Simulation summary

1. Cu₃AlPt₂TaTi (space group No. 25): r2SCAN unit cell dimension a 3.863 angstrom, unit-cell edge length b 3.903 angstrom, lattice constant c 7.570 angstrom, crystal density 12.17 g/cc, average nearest-neighbour interatomic distance 2.593 angstrom, minimum first-shell coordination distance d_min of Al 2.580 angstrom
2. Ni₃CuV₄ (space group No. 42): r2SCAN unit cell dimension a 4.949 angstrom, unit-cell edge length b 8.351 angstrom, lattice constant c 9.141 angstrom, crystal density 7.795 g/cc, average nearest-neighbour interatomic distance 2.469 angstrom, minimum first-shell coordination distance d_min of Cu 2.475 angstrom
3. Ni₂LaGe (space group No. 63): r2SCAN unit cell dimension a 4.082 angstrom, unit-cell edge length b 17.35 angstrom, lattice constant c 4.042 angstrom, crystal density 7.634 g/cc, average nearest-neighbour interatomic distance 2.553 angstrom, minimum first-shell coordination distance d_min of Ge 2.362 angstrom
4. Al₂Ga₂N₃P (space group No. 8), -2% uniaxial strain along [001]: r2SCAN unit cell dimension a 12.26 angstrom, unit-cell edge length b 3.339 angstrom, lattice constant c 5.623 angstrom, crystal density 4.306 g/cc, average nearest-neighbour interatomic distance 1.974 angstrom, minimum first-shell coordination distance d_min of N 1.919 angstrom
5. MoCrN₂ (space group No. 123), at 3 GPa: PBEsol unit cell dimension a 2.971 angstrom, lattice constant c 4.166 angstrom, crystal density 7.944 g/cc, average nearest-neighbour interatomic distance 2.083 angstrom, minimum first-shell coordination distance d_min of Mo 2.083 angstrom, maximum distance from Mo to its first-shell neighbors 2.101 angstrom
6. LiAs₃O₈ (space group No. 12): r2SCAN unit cell dimension a 7.901 angstrom, unit-cell edge length b 5.285 angstrom, lattice constant c 6.635 angstrom, crystal density 4.320 g/cc, average nearest-neighbour interatomic distance 1.721 angstrom, β (conventional cell) 93.62 degrees
7. Au₂BaSiSe₄ (space group No. 23): HSE06 unit cell dimension a 6.603 angstrom, unit-cell edge length b 8.192 angstrom, lattice constant c 8.330 angstrom, crystal density 6.451 g/cc, average nearest-neighbour interatomic distance 2.470 angstrom
8. AlPbZnZr (space group No. 47), -1.6% biaxial strain in the (001) plane: r2SCAN unit cell dimension a 4.115 angstrom, unit-cell edge length b 4.124 angstrom, lattice constant c 4.565 angstrom, crystal density 8.376 g/cc, average nearest-neighbour interatomic distance 2.913 angstrom, minimum first-shell coordination distance d_min of Pb 2.913 angstrom
9. C₂N₄O₄Te₃ (space group No. 15), +1% uniaxial strain along [100]: HSE06+D3 unit cell dimension a 14.48 angstrom, unit-cell edge length b 9.131 angstrom, lattice constant c 9.209 angstrom, crystal density 3.553 g/cc, average nearest-neighbour interatomic distance 1.506 angstrom, minimum first-shell coordination distance d_min of N 1.226 angstrom
10. C₆H₂F₄O₂ (space group No. 14), at 0.5 GPa: HSE06+D3 unit cell dimension a 6.554 angstrom, unit-cell edge length b 4.635 angstrom, lattice constant c 10.09 angstrom, crystal density 2.094 g/cc, average nearest-neighbour interatomic distance 1.240 angstrom, minimum first-shell coordination distance d_min of H 0.985 angstrom
11. Ba3NiNb2O9 (space group P-3m1), -0.75% uniaxial strain along [11-20]: r2SCAN unit cell dimension a 5.758 angstrom, lattice constant c 7.086 angstrom, crystal density 6.566 g/cc, average nearest-neighbour interatomic distance 2.156 angstrom, minimum first-shell coordination distance d_min of Ba 2.858 angstrom, maximum distance from Ba to its first-shell neighbors 2.903 angstrom [expt.: unstrained Ba3NiNb2O9 (P-3m1): a = 5.751 Å (powder); unstrained Ba3NiNb2O9 (1:2 ordered hexagonal perovskite, P-3m1): density 6.554 g/cm³ (theoretical density from lattice parameters)]
12. ε-bismuth trioxide, -1.2% biaxial strain in the (001) plane: r2SCAN unit cell dimension a 5.024 angstrom, unit-cell edge length b 12.54 angstrom, lattice constant c 5.624 angstrom, crystal density 8.735 g/cc, average nearest-neighbour interatomic distance 2.118 angstrom, minimum first-shell coordination distance d_min of O 2.101 angstrom [expt.: Bi2O3 (Pccn): a = 4.955, b = 12.73, c = 5.585 Å (293 K, diffraction, on the paper's own axes); unstrained Bi2O3 (monoclinic, P21/c): density 9.04 g/cm³]
13. Sn₂GePb (space group No. 187): r2SCAN unit cell dimension a 4.533 angstrom, lattice constant c 15.07 angstrom, crystal density 6.405 g/cc, average nearest-neighbour interatomic distance 2.722 angstrom, minimum first-shell coordination distance d_min of Pb 2.854 angstrom, maximum distance from Pb to its first-shell neighbors 2.979 angstrom
14. C₃₁H₂₇NO (space group No. 1): rVV10 unit cell dimension a 7.143 angstrom, unit-cell edge length b 9.299 angstrom, lattice constant c 18.25 angstrom, crystal density 1.302 g/cc, average nearest-neighbour interatomic distance 1.143 angstrom, minimum first-shell coordination distance d_min of N 1.475 angstrom [expt.: a = 7.284, b = 9.462, c = 18.426 Å (single crystal, single-crystal X-ray diffraction, on the paper's own axes)]
15. MnAl12 (space group Im-3), +0.75% uniaxial strain along [111]: r2SCAN unit cell dimension a 7.418 angstrom, crystal density 3.081 g/cc, average nearest-neighbour interatomic distance 2.644 angstrom, minimum first-shell coordination distance d_min of Al 2.637 angstrom, maximum distance from Al to its first-shell neighbors 2.902 angstrom, mean transverse normal strain -0.131 % [expt.: unstrained MnAl12 (1/0 cubic approximant, Im-3): a = 7.5 Å]
16. ZnAg₂Au₃ (space group No. 65), -0.5% uniaxial strain along [100]: r2SCAN unit cell dimension a 4.106 angstrom, unit-cell edge length b 12.45 angstrom, lattice constant c 7.915 angstrom, crystal density 14.31 g/cc, average nearest-neighbour interatomic distance 2.804 angstrom, minimum first-shell coordination distance d_min of Ag 2.807 angstrom
17. In₆N₄PAs (space group No. 156), at 2 GPa: r2SCAN unit cell dimension a 3.715 angstrom, lattice constant c 18.69 angstrom, crystal density 6.326 g/cc, average nearest-neighbour interatomic distance 2.223 angstrom, minimum first-shell coordination distance d_min of N 2.143 angstrom, maximum distance from N to its first-shell neighbors 2.231 angstrom
18. stannite copper cadmium germanium selenide (space group No. 121): r2SCAN unit cell dimension a 5.777 angstrom, lattice constant c 11.08 angstrom, crystal density 5.639 g/cc, average nearest-neighbour interatomic distance 2.440 angstrom [expt.: a = 5.747, c = 11.051 Å (powder X-ray diffraction), density 5.707 g/cm³ (stannite, 300 K, X-ray)]
19. ZrHf₃S₈ (space group No. 166), +3.6% uniaxial strain along [1-100]: HSE06+D3 unit cell dimension a 7.446 angstrom, lattice constant c 18.27 angstrom, crystal density 5.124 g/cc, average nearest-neighbour interatomic distance 2.536 angstrom, minimum first-shell coordination distance d_min of S 2.533 angstrom, maximum distance from S to its first-shell neighbors 2.590 angstrom
20. AlScCl₆, two-dimensional structure: r2SCAN unit cell dimension a 6.198 angstrom, average nearest-neighbour interatomic distance 2.352 angstrom, thickness d from the bottommost to the topmost atom 2.724 angstrom, minimum first-shell coordination distance d_min of Al 2.332 angstrom, maximum distance from Al to its first-shell neighbors 2.332 angstrom
21. Ni₂Nb (space group No. 194), -1% biaxial strain in the (0001) plane: r2SCAN unit cell dimension a 4.713 angstrom, lattice constant c 7.806 angstrom, crystal density 9.301 g/cc, average nearest-neighbour interatomic distance 2.479 angstrom, minimum first-shell coordination distance d_min of Ni 2.335 angstrom, maximum distance from Ni to its first-shell neighbors 2.386 angstrom
22. Al₂Ni₃PdTi₂ (space group No. 156), -2% uniaxial strain along [1-100]: r2SCAN unit cell dimension a 3.986 angstrom, lattice constant c 7.840 angstrom, crystal density 6.570 g/cc, average nearest-neighbour interatomic distance 2.420 angstrom, minimum first-shell coordination distance d_min of Pd 2.466 angstrom, maximum distance from Pd to its first-shell neighbors 2.758 angstrom
23. C₁₄H₆Br₂O₂ (space group No. 2), at 4 GPa: rVV10 unit cell dimension a 6.608 angstrom, unit-cell edge length b 7.752 angstrom, lattice constant c 10.82 angstrom, crystal density 2.562 g/cc, average nearest-neighbour interatomic distance 1.256 angstrom, minimum first-shell coordination distance d_min of C 1.084 angstrom
24. Al₄IrRh₃ (space group No. 123), at 10 GPa: r2SCAN unit cell dimension a 2.939 angstrom, lattice constant c 11.78 angstrom, crystal density 9.935 g/cc, average nearest-neighbour interatomic distance 2.543 angstrom, minimum first-shell coordination distance d_min of Rh 2.539 angstrom, maximum distance from Rh to its first-shell neighbors 2.545 angstrom
25. ZnRhF6 (space group R-3): r2SCAN unit cell dimension a 4.960 angstrom, lattice constant c 13.71 angstrom, crystal density 4.816 g/cc, average nearest-neighbour interatomic distance 1.935 angstrom
26. Cr₂AgScO₈ (space group No. 119), at 4 GPa: HSE06 unit cell dimension a 6.935 angstrom, lattice constant c 6.026 angstrom, crystal density 4.410 g/cc, average nearest-neighbour interatomic distance 1.732 angstrom, minimum first-shell coordination distance d_min of Cr 1.631 angstrom, maximum distance from Cr to its first-shell neighbors 1.633 angstrom
27. Al₅Ni₂Hf (space group No. 139), -1.5% biaxial strain in the (001) plane: r2SCAN unit cell dimension a 3.919 angstrom, lattice constant c 14.56 angstrom, crystal density 6.397 g/cc, average nearest-neighbour interatomic distance 2.490 angstrom, minimum first-shell coordination distance d_min of Ni 2.396 angstrom, maximum distance from Ni to its first-shell neighbors 2.782 angstrom
28. C28H15N5 (space group P-1), at 2 GPa: rVV10 unit cell dimension a 6.355 angstrom, unit-cell edge length b 8.001 angstrom, lattice constant c 17.72 angstrom, crystal density 1.587 g/cc, average nearest-neighbour interatomic distance 1.170 angstrom, minimum first-shell coordination distance d_min of N 1.019 angstrom
29. SnIn₃Au₃Co (space group No. 25), spins alternating (001) planes: PBEsol unit cell dimension a 3.514 angstrom, unit-cell edge length b 4.278 angstrom, lattice constant c 10.32 angstrom, crystal density 11.92 g/cc, average nearest-neighbour interatomic distance 2.734 angstrom
30. IrLu₅LaTe₂ (space group No. 38): r2SCAN unit cell dimension a 3.925 angstrom, unit-cell edge length b 14.93 angstrom, lattice constant c 8.037 angstrom, crystal density 10.30 g/cc, average nearest-neighbour interatomic distance 2.955 angstrom
31. C₆H₈O₄ (space group No. 1), +2.4% biaxial strain in the (010) plane: HSE06+D3 unit cell dimension a 4.543 angstrom, unit-cell edge length b 4.498 angstrom, lattice constant c 8.312 angstrom, crystal density 1.492 g/cc, average nearest-neighbour interatomic distance 1.093 angstrom, minimum first-shell coordination distance d_min of O 0.974 angstrom [expt.: C6H8O4 (P1): a = 4.558, b = 4.747, c = 8.15 Å (293 K, X-ray diffraction, on the paper's own axes)]
32. Fe₇CoB₄ (space group No. 38), at 9 GPa: PBEsol unit cell dimension a 6.958 angstrom, unit-cell edge length b 4.095 angstrom, lattice constant c 6.991 angstrom, crystal density 8.221 g/cc, average nearest-neighbour interatomic distance 2.081 angstrom, minimum first-shell coordination distance d_min of Fe 2.105 angstrom